Computed values

- MnCo₆Pt in P4/mmm, No. 123: PET-OMat-S (machine-learned potential) formation energy 0.02 eV per atom
- Ag₃Sb in Pmm2, No. 25, ε_[001] = -2%, uniaxial: DFT (r2SCAN) volume 19.7 Å³ per atom; vs experiment: unstrained Ag3Sb (Pmm2): volume 18.69 Å³/atom (diffraction)
- Ga3AlN3Sb in P3m1: DFT (PBE) density of states within about 0.2 eV of the Fermi level 0.153 states/eV per atom
- La2MnAlO6 in R-3: DFT (r2SCAN) magnetic moment 0.40 μB per atom
- Mg₂Cd₂Zn₃O₇ in R3m, No. 160, under biaxial strain of +1.2% in the (0001) plane: DFT (PBE) volume 13.8 Å³ per atom
- NbO2 in I41/a, -1.5% biaxial strain in the (001) plane: MACE-MPA-0 (machine-learned potential) energy relative to the unstrained cell 4.541 meV/atom, mean in-plane stress, positive in tension -3.949 GPa
- rhombohedral AlLaO₃, cell parameters taken from AlInO₃: DFT (PBE) hole mass (harmonic mean over directions) 0.876 m_e
- IrAgCuIn in Pmmm, No. 47, under biaxial strain of -1.5% in the (001) plane: WC density of states within about 0.2 eV of the Fermi level 0.265 states/eV per atom, mean Fermi velocity 6.817 10⁵ m/s
- Mg2Mn3O8 in C2/m: DFT (PBEsol) formation energy -2.12 eV per atom
- SnSiC2 in P63mc, +4.5% shear strain between [1-100] and [0001]: revPBE hole mass (harmonic mean over directions) 0.517 m_e
- WSiC₂ in P3m1, No. 156: DFT (PBE) density of states within about 0.2 eV of the Fermi level 0.346 states/eV per atom
- ordered Sc₀.₅In₀.₅N in C2/m, No. 12: PET-MAD-S 1.6 (machine-learned potential) bulk modulus 193 GPa